Simulation summary

In the lab, KInSe2 (C2/c) shows a volume of 31.17 Å³/atom (diffraction). According to r2SCAN, KInSe2 (space group R-3m, no. 166) has an average volume per atom of 27.4 Å³/atom. At the r2SCAN level, Ta4Re (space group I4/m, no. 87) (under an applied pressure of 15 GPa) shows an average volume per atom of 16.3 Å³/atom. At the PBEsol level, V3PtB4 (space group Pmmm) (+3% biaxial strain in the (001) plane) shows an average volume per atom of 9.7 Å³/atom. At the LDA level, TiMnRh2 (space group P4/mmm, no. 123) (remark: not the ground state; doubtful: it relaxed to a cell whose proportions differ from the given one's by over 8%) shows an average volume per atom of 13.2 Å³/atom. At the vdW-DF2 level, CsHS (space group P21/m, no. 11) shows an average volume per atom of 32.4 Å³/atom. According to SCAN+rVV10, Ge3Cl4Br2 (space group P-3m1, no. 164) has an average volume per atom of 26.4 Å³/atom. According to r2SCAN, ordered Al0.2Sc0.8N (space group R-3m, no. 166) has an average volume per atom of 10.8 Å³/atom. According to rev-vdW-DF2, MgSn5O6 (space group P4mm) (at 3 GPa) has an average volume per atom of 16.3 Å³/atom. At the MACE-MPA-0 (machine-learned potential) level, Ag3Al5 (space group Pmmm) shows an average volume per atom of 16.8 Å³/atom. Experiment gives ZrTe (P-6m2) a volume of 23.63 Å³/atom (diffraction). According to LDA, ZrTe (space group P-6m2, no. 187) has an average volume per atom of 23.0 Å³/atom. According to MACE-MPA-0 (machine-learned potential), WTaCo3Ir (space group R3m, no. 160) has an average volume per atom of 13.2 Å³/atom. According to optB88-vdW, CaMgO2 (space group Pmmn) has an average volume per atom of 11.9 Å³/atom. At the r2SCAN level, Pb3SnMgTe5 (space group R3m, no. 160) (under uniaxial strain of -1% in the [11-20] direction) shows an average volume per atom of 32.6 Å³/atom. According to PET-OMat-S (machine-learned potential), Na2InBiCl6 (space group R3, no. 146) has an average volume per atom of 30.5 Å³/atom. According to r2SCAN+rVV10, Hf4NiPd7Al4 (space group P-43m, no. 215) has an average volume per atom of 15.8 Å³/atom. At the BEEF-vdW level, AuAgSn4 (space group I-4m2) shows an average volume per atom of 26.1 Å³/atom.